Computed values

SevenNet-l3i5 (machine-learned potential) gives CuAu-ordered GaAlN₂ a lowest optical-branch frequency at the BZ center (negative for an imaginary mode) of 245.2 cm-1.
DFT (r2SCAN) gives Y₃InGa₂N₆ [No. 156] a harmonic average of the effective mass of holes over crystal directions of 0.747 mₑ.
DFT (r2SCAN) predicts that NaLiNb2O6 [Cmmm] has a calculated band-gap energy of 2.07 eV.
SevenNet-l3i5 (machine-learned potential) gives MnFePd₃Ni₃ [No. 115] a lowest optical-branch frequency at the BZ center (negative for an imaginary mode) of 54.30 cm-1.
DFT (LDA) gives Nb₂SSe₃ [No. 156] an electronic density of states near the Fermi level (within about 0.2 eV) of 0.866 states/eV per atom.
DFT-PBEsol predicts that alpha-B [R-3m] (-1.5% uniaxial strain along [1-100]) has a lowest optical-branch frequency at the BZ center (negative for an imaginary mode) of 488.2 cm-1, a one-third of the trace of the high-frequency dielectric tensor of 9.568 and a static refractive index n(0) averaged over directions of 3.093. When unstrained B (beta-rhombohedral, R-3m) is measured, the electronic permittivity is 8.4 (polycrystal, short-wavelength side of the 21 um absorption band). When unstrained B (phase not stated) is measured, the refractive index is 3.38 (polycrystal, at 650 nm, about 1000 ppm impurities, mainly carbon).
DFT (r2SCAN) predicts that lead tin fluoride (PbSnF₄) [No. 20] has a calculated E_g (direct) of 3.554 eV. Experiment gives PbSnF4 (fluorite, Fm-3m) a band gap of 3.5 eV (quenched to room temperature).
DFT-PBE predicts that K2PbAs2 [Ibam] has a calculated band-gap energy of 0.51 eV.
DFT-PBE predicts that CdSn₃S₄ [No. 166] (-3% uniaxial strain along [0001]) has an average Poisson strain of 0.994 %.
PBE+D3(BJ) gives high-temperature clinoenstatite (MgSiO3) [C2/c] a calculated band-gap energy of 4.47 eV. Experimentally, MgSiO3 (enstatite, Pbca) has a band gap of 8.8 eV (300 K, normal-incidence specular reflectance).
PET-OMat-S (machine-learned potential) predicts that ErCo₃B₂ [No. 191] has a mean atomic volume of 10.7 Å^3/atom. When it is measured, the volume is 10.94 Å³/atom (diffraction).
DFT-PBEsol predicts that ZrTiSi₂ [No. 47] has a unit cell dimension a of 3.760 Å, a b-axis length of 3.861 Å, a lattice constant c of 4.356 Å, a density of 5.126 g/cm^3 and an average nearest-neighbour interatomic distance of 2.695 Å.
optB88-vdW gives Al₄TeSeS₂ [No. 156] a conduction-band effective mass of 0.58 mₑ.
DFT-PBE predicts that Cu₂FeSn [No. 38] has a mean atomic volume of 14.4 Å^3/atom.
GFN1-xTB (tight binding) gives silicon carbide (SiC) [No. 156] (+1.2% biaxial strain in the (10-10) plane) a ΔE vs. the undeformed cell of 4.528 meV/atom and a half-trace of the in-plane stress tensor (compression negative) of 5.270 GPa.
MACE-MPA-0 (machine-learned potential) gives Sc₂In₂GaN₅ [No. 160] (-1% biaxial strain in the (0001) plane) a ΔE vs. the undeformed cell of 3.065 meV/atom and a half-trace of the in-plane stress tensor (compression negative) of -4.263 GPa.